Simulation summary

Zr3S5Te (P3m1), at 3 GPa by r²SCAN+D3(BJ) => lattice constant a 3.664 Å, lattice constant c 17.28 Å, density 4.642 g/cm³, mean distance to the nearest neighbour 2.581 Å, shortest distance from S to its first shell of neighbours 2.512 Å, longest distance from S to its first shell of neighbours 2.561 Å
Cs₂AuAs (Cmcm) by r²SCAN => lattice constant a 11.14 Å, lattice constant b 7.818 Å, lattice constant c 6.797 Å, density 6.035 g/cm³, mean distance to the nearest neighbour 3.099 Å, shortest distance from As to its first shell of neighbours 2.502 Å
Ni₃Ga (Pm3̄m) by r²SCAN => lattice constant a 3.539 Å, density 9.209 g/cm³, mean distance to the nearest neighbour 2.502 Å, mean distance from Ga to its 12 nearest neighbours 2.502 Å; vs experiment: a = 3.585 Å (AuCu3 type)
HfVBr₆ (P3̄1m) by r²SCAN+D3(BJ) => lattice constant a 6.628 Å, lattice constant c 6.339 Å, density 4.881 g/cm³, mean distance to the nearest neighbour 2.615 Å
Ni4Zn3Al (I4/mmm), at 7.5 GPa by r²SCAN => lattice constant a 3.741 Å, lattice constant c 12.75 Å, density 8.521 g/cm³, mean distance to the nearest neighbour 2.452 Å, shortest distance from Al to its first shell of neighbours 2.448 Å, longest distance from Al to its first shell of neighbours 2.645 Å
ScInTe₂ (C2/m) by r²SCAN => lattice constant a 7.329 Å, lattice constant b 4.232 Å, lattice constant c 8.327 Å, density 5.581 g/cm³, mean distance to the nearest neighbour 3.059 Å, mean distance from In to its 6 nearest neighbours 3.365 Å
Li₂ScO₆I (R3̄), pressurized to 8 GPa by r²SCAN => lattice constant a 5.014 Å, lattice constant c 13.78 Å, density 4.678 g/cm³, mean distance to the nearest neighbour 1.888 Å, mean distance from the Sc site to its 6 nearest neighbours 2.070 Å
InAlSSe (Pm) by r²SCAN+D3(BJ) => lattice constant a 6.606 Å, lattice constant b 3.794 Å, lattice constant c 8.497 Å, density 4.096 g/cm³, mean distance to the nearest neighbour 2.430 Å, β of the conventional cell 105.7 °
YAgSn₂S₄ (P2/m), -1% [001] uniaxial strain by r²SCAN => lattice constant a 6.889 Å, lattice constant b 4.029 Å, lattice constant c 7.039 Å, density 5.060 g/cm³, mean distance to the nearest neighbour 2.799 Å, shortest distance from Y to its first shell of neighbours 2.749 Å
SnH4 (C2/c), at 8 GPa by r²SCAN+rVV10 => lattice constant a 7.798 Å, lattice constant b 3.766 Å, lattice constant c 7.789 Å, density 4.291 g/cm³, mean distance to the nearest neighbour 1.698 Å, mean distance from the Sn site to its 4 nearest neighbours 1.698 Å
CrB-type ScSi, pressurized to 7.5 GPa by r²SCAN => lattice constant a 3.903 Å, lattice constant b 9.700 Å, lattice constant c 3.591 Å, density 3.569 g/cm³, mean distance to the nearest neighbour 2.548 Å, shortest distance from Sc to its first shell of neighbours 2.710 Å; vs experiment: ScSi (Cmcm): a = 3.988, b = 9.882, c = 3.659 Å (powder, experimental cell quoted from ICSD 42946, on the paper's own axes); ScSi (Cmcm) at ambient pressure: density 3.363 g/cm³ (X-ray)
GaPO₂S₂ (P1) by HSE06 => lattice constant a 5.163 Å, lattice constant b 5.395 Å, lattice constant c 5.452 Å, density 2.780 g/cm³, mean distance to the nearest neighbour 1.753 Å
Mg₂ScWO₆ (R3) by r²SCAN => lattice constant a 5.180 Å, lattice constant c 14.04 Å, density 5.700 g/cm³, mean distance to the nearest neighbour 1.991 Å, mean distance from O to its 4 nearest neighbours 2.081 Å
Cu₆ZnGa (P6̄m2) by r²SCAN => lattice constant a 5.136 Å, lattice constant c 4.202 Å, density 8.934 g/cm³, mean distance to the nearest neighbour 2.553 Å
CrB-type NbB (Cmcm), +4.5% biaxial strain in the (010) plane by r²SCAN => lattice constant a 3.447 Å, lattice constant b 8.591 Å, lattice constant c 3.309 Å, density 7.030 g/cm³, mean distance to the nearest neighbour 2.212 Å, shortest distance from Nb to its first shell of neighbours 2.466 Å; vs experiment: NbB (Cmcm): a = 3.297, b = 8.722, c = 3.165 Å (on the paper's own axes); unstrained NbB (Cmcm): density 7.5 g/cm³
TaNbP₂ (Pmm2), -1.5% (010) biaxial strain by r²SCAN => lattice constant a 3.281 Å, lattice constant b 3.372 Å, lattice constant c 11.26 Å, density 8.954 g/cm³, mean distance to the nearest neighbour 2.515 Å, shortest distance from Ta to its first shell of neighbours 2.502 Å
rock-salt MgSe by r²SCAN => lattice constant a 5.464 Å, density 4.206 g/cm³, mean distance to the nearest neighbour 2.732 Å, mean distance from Se to its 6 nearest neighbours 2.732 Å; vs experiment: a = 5.45 Å (rock-salt, 298 K), density 4.21 g/cm³ (rock salt)
Cd2STe (R3m) by HSE06 => lattice constant a 4.396 Å, lattice constant c 43.26 Å, density 5.292 g/cm³, mean distance to the nearest neighbour 2.644 Å
Co₄Zn (I4/m), pressurized to 8 GPa by r²SCAN => lattice constant a 5.545 Å, lattice constant c 3.519 Å, density 9.242 g/cm³, mean distance to the nearest neighbour 2.442 Å, shortest distance from Zn to its first shell of neighbours 2.487 Å, longest distance from Zn to its first shell of neighbours 2.500 Å
monoclinic WO3 (P21/c) by r²SCAN => lattice constant a 7.632 Å, lattice constant b 7.394 Å, lattice constant c 10.69 Å, density 7.152 g/cm³, β of the conventional cell 134.5 °, longest distance from O to its first shell of neighbours 1.982 Å; vs experiment: a = 7.297, b = 7.528, c = 7.68 Å (monoclinic, powder, P21/n setting, XRD Rietveld refinement, on the paper's own axes), density 7.2 g/cm³ (monoclinic)
fluorite-type PbF₂ by HSE06 => lattice constant a 5.952 Å, density 7.722 g/cm³, mean distance to the nearest neighbour 2.577 Å, mean distance from Pb to its 8 nearest neighbours 2.577 Å; vs experiment: a = 5.954 Å (fluorite or antifluorite type), density 7.763 g/cm³ (fluorite, single crystal, 291 K)
AlB2-type MnB₂, -0.75% [11̄00] uniaxial strain by r²SCAN => lattice constant a 2.989 Å, lattice constant c 3.024 Å, density 5.408 g/cm³, mean distance to the nearest neighbour 1.913 Å, shortest distance from B to its first shell of neighbours 1.724 Å, longest distance from B to its first shell of neighbours 1.733 Å; vs experiment: unstrained MnB2 (P6/mmm): a = 3.007, c = 3.037 Å (diffraction); unstrained MnB2 (hexagonal, P6/mmm): density 5.3 g/cm³ (298 K)
K₂Mg₂PBi (P4mm) by r²SCAN => lattice constant a 4.662 Å, lattice constant c 8.028 Å, density 3.490 g/cm³, mean distance to the nearest neighbour 3.014 Å
BaCaSn (P-1) by r²SCAN => lattice constant a 4.103 Å, lattice constant c 7.794 Å, density 4.084 g/cm³, mean distance to the nearest neighbour 3.320 Å, mean distance from Sn to its 11 nearest neighbours 3.542 Å